{"compound": "Fe4PtNi3", "space_group": "C2/m", "system": "-1% biaxial strain in the (001) plane", "method": "DFT-PBEsol", "volume [Å³/atom]": 11.3}
{"compound": "Cd6S5Se", "space_group": "P3m1", "method": "DFT-PBEsol", "formation energy [eV/atom]": -0.61}
{"compound": "ZrMoS4", "space_group": "P-6m2", "method": "PBE+D3(BJ)", "volume [Å³/atom]": 19.3}
{"compound": "Ir3RuO8", "space_group": "No. 148", "system": "biaxially strained by +2% in the (11-20) plane", "method": "DFT-PBE", "lattice constant c [Å]": 8.685, "density [g/cm³]": 10.97, "mean distance to the nearest neighbour [Å]": 2.011, "shortest distance from O to its first shell of neighbours [Å]": 1.990, "longest distance from O to its first shell of neighbours [Å]": 2.056, "strain normal to the (11-20) plane [%]": -1.479}
{"compound": "face-centered cubic Ti", "method": "DFT-PBEsol", "elastic constant C44 [GPa]": 58.54, "Poisson's ratio (Hill average)": 0.355, "longitudinal speed of sound in a polycrystal [km/s]": 5.868, "transverse speed of sound in a polycrystal [km/s]": 2.786, "elastic Debye temperature [K]": 364.8, "measured": "Ti (P63/mmc): longitudinal speed of sound 6.1 km/s (isotropic), transverse speed of sound 3125 m/s (298 K); Ti (phase not stated): Poisson's ratio 0.306 (120 K); Ti (α, P63/mmc): Debye temperature 420 K (calorimetric)"}
{"compound": "W3Mo", "space_group": "P2/m", "method": "DFT-PBE", "lattice constant a [Å]": 2.760, "lattice constant b [Å]": 4.483, "lattice constant c [Å]": 5.264, "density [g/cm³]": 16.77, "mean distance to the nearest neighbour [Å]": 2.747, "β of the conventional cell [°]": 100.1}
{"compound": "Bi2SeTe2", "system": "atomically thin sheet", "method": "DFT-PBEsol", "mean distance to the nearest neighbour [Å]": 3.003, "height between the outermost atoms [Å]": 7.371, "lattice constant a [Å]": 4.272, "mean distance from the Bi site to its 6 nearest neighbours [Å]": 3.086}
{"compound": "Fe2Si3", "space_group": "P-4c2", "method": "DFT-PBEsol", "remark": "without LO-TO splitting", "highest zone-center phonon [cm-1]": 529}
{"compound": "FeI2", "system": "sheet, +1% uniaxial strain along a shortest lattice vector", "method": "DFT-PBEsol", "magnetic moment [μB/atom]": 1.33}
{"compound": "ordered PbTe0.75S0.25", "space_group": "No. 65", "method": "DFT-PBE", "volume [Å³/atom]": 31.3}
{"compound": "1T-PtSe2", "space_group": "P-3m1", "method": "DFT (LDA)", "volume [Å³/atom]": 19.2, "measured": "volume 20.18 Å³/atom (diffraction)"}
{"compound": "RuAg", "space_group": "No. 51", "method": "PW91", "remark": "doubtful: it includes the strain energy of another functional's geometry", "energy relative to the P-6m2 order [meV/atom]": -36.97}
{"compound": "ZrGe4SiN8", "space_group": "No. 160", "method": "DFT-PBEsol", "bulk modulus [GPa]": 229}
{"compound": "SiO2", "space_group": "No. 70", "system": "-0.5% uniaxial deformation along [100]", "method": "DFT-PBEsol", "volume [Å³/atom]": 13.8, "measured": "unstrained SiO2 (P3221): volume 12.55 Å³/atom (diffraction)"}
{"compound": "PtTlCsCl3Br3", "space_group": "No. 160", "method": "DFT-PBEsol", "volume [Å³/atom]": 29.4}
{"compound": "CdLi2Si", "space_group": "No. 187", "method": "DFT-PBEsol", "formation energy [eV/atom]": 0.29}